Simulation summary

compound, symmetry, theory, volume [Å³ per atom], experimental value
scandium nitride, P-6m2, PET-OMat-S (machine-learned potential), 11.9, ScN (Fm-3m): volume 11.39 Å³/atom (diffraction)
TaNb2AsBi2, Imm2, r2SCAN0, 20.7, -